Simulation summary

HISS run on Ti₂NiSi (P4/mmm) finished: volume = 13.5 Å³/atom
DFT-HSE06 run on Ta₄W₄TiRu (P1̄) finished: volume = 16.4 Å³/atom
AM05 run on LaSF (P6₃/mmc) finished: volume = 19.2 Å³/atom; vs observed: LaSF (P4/nmm): volume 19.09 Å³/atom (diffraction)
DFT-HSE06 run on Zn₂ScAl₃O₈ (R3̄m) finished: volume = 10.0 Å³/atom
DFT-PBEsol run on Pd₃ZnO₆ (Cmmm) finished: volume = 10.9 Å³/atom
DFT-r2SCAN run on Cu₂CdIn₂Se₃S₂ (Cm) finished: volume = 23.9 Å³/atom
DFT-PBEsol run on chalcopyrite AgGaTe₂ finished: volume = 29.8 Å³/atom; vs observed: volume 29.51 Å³/atom (diffraction)
MACE-MPA-0 (machine-learned potential) run on Mg7S2Se3Te2 (R3m), +2% biaxial strain in the (0001) plane finished: volume = 28.6 Å³/atom
PET-OMat-S+D3(BJ) (machine-learned potential) run on Al₃P₂As (P4̄m2), under 2 GPa finished: volume = 20.6 Å³/atom
SevenNet-l3i5 (machine-learned potential) run on Ga2SbP (I-42d) finished: volume = 24.9 Å³/atom
DFT-r2SCAN run on Y₄Te₃Se₅ (Fmm2) finished: volume = 25.4 Å³/atom
HSEsol run on SrAlF₆ (Fm3̄m) finished: volume = 18.2 Å³/atom
DFT-HSE06 run on TlSe-type InGaTe2 (I4/mcm), at 1 GPa finished: volume = 29.5 Å³/atom
PET-MAD-S 1.6+D3(BJ) (machine-learned potential) run on CsK₂InCl₆ (R3) finished: volume = 33.4 Å³/atom
DFT-PBEsol run on Zn₄Te₃Se (P4̄3m) finished: volume = 26.5 Å³/atom
DFT-r2SCAN run on La2Cr2O3Se2 (I4/mmm) (remark: not the ground state) finished: volume = 17.6 Å³/atom
r2SCAN+rVV10 run on Ni₂InF₈ (C2/m) (remark: not the ground state) finished: volume = 12.0 Å³/atom
DFT (LDA) run on Zr₃Au₂Ga (P4/mmm) finished: volume = 18.1 Å³/atom
DFT-PBEsol run on AlB₂P₂As (I4̄m2), (100) in-plane biaxial strain of -1.5% finished: volume = 14.6 Å³/atom
r2SCAN+SOC run on HfTiMoPd (P4mm) finished: volume = 16.9 Å³/atom
DFT-r2SCAN run on Sr₂Ag₂MgO₂Se₂ (I4/mmm) finished: volume = 18.5 Å³/atom
PET-MAD-S 1.6 (machine-learned potential) run on InGaSb₂ (P3m1) finished: volume = 32.0 Å³/atom
DFT-r2SCAN run on TaTiGe₂Si₂ (C2) finished: volume = 15.0 Å³/atom
PET-MAD-S 1.6 (machine-learned potential) run on CuBiO₄ (I4̄) finished: volume = 14.4 Å³/atom
DFT-HSE06 run on TaRh2 (Cmmm), +0.8% biaxial strain in the (001) plane finished: volume = 14.9 Å³/atom
DFT-PBEsol run on BeCdO2 (I-42d), at 12 GPa finished: volume = 9.6 Å³/atom
DFT-HSE06 run on BaCaMg₂ (C2/m) finished: volume = 36.8 Å³/atom
PET-OMAD-S (machine-learned potential) run on SrMgAu₂Si₂ (P3̄m1) finished: volume = 19.8 Å³/atom
DFT (LDA) run on Zr4TiZn (P4/mmm) finished: volume = 19.1 Å³/atom
SCAN run on Na₂HgCl₄ (Cmmm) finished: volume = 24.7 Å³/atom
DFT-r2SCAN run on CdO (F4̄3m) finished: volume = 16.5 Å³/atom; vs observed: CdO (Fm-3m): volume 12.94 Å³/atom (diffraction)
rVV10 run on SnBr2 (C2/m), +1.5% uniaxial strain along [100] finished: volume = 32.1 Å³/atom